Simulation summary

Crystal; Symmetry; System; Theory; Cell volume per atom [Å³/atom]; experimental value
Ti3NbPt2; P4/mmm; -; HSE06; 16.0; -
GaHf2C; R3m, No. 160; -; r²SCAN; 16.3; -
GaMg2AuO4; I-42m, No. 121; -; r²SCAN; 12.7; -
GaFeBa2; R3m, No. 160; -; MACE-MPA-0 (machine-learned potential); 39.9; -
Ca2AgAu5Ga4; Immm; -; PET-MAD-S 1.6 (machine-learned potential); 19.4; -
Ni2Y2Te; P-6m2, No. 187; -; PBEsol; 21.5; -
AlGa6AsSb6; Imm2, No. 44; +1% axial strain in the [100] direction; SG4; 27.7; -
InLu3S; Pm-3m, No. 221; -; LAK; 25.6; -
VWTa2P4; P-6m2, No. 187; -; vdW-DF2; 16.1; -
MgCu4Tl; F-43m; -; rVV10; 15.5; -
VMgCaI6; P312, No. 149; -; vdW-DF2; 39.1; -
Sr2NBr; R3m, No. 160; -; PET-OMat-S (machine-learned potential); 25.1; Sr2NBr (R-3m): volume 24.37 Å³/atom (diffraction)